First-principles data

With PBEsol, we obtain for NaCl-type CsF (+4.5% biaxial strain in the (001) plane) a volume of 28 Å³ per atom. Measurements on unstrained CsF (Fm-3m) find a volume of 27.11 Å³/atom (diffraction).

Calculations on cubic La2ZnTiO6 (space group Fm-3m) with PBEsol yield a ΔE_f of -3.0 eV/atom.

With PBE, we obtain for orthorhombic AgMo3 (space group Cmmm) a minimum optical phonon frequency ω_min at the Γ point (imaginary modes negative) of 23.04 cm⁻¹.

With LDA, we obtain for InGa2AlS6 (space group R3) a volume of 18 Å³ per atom.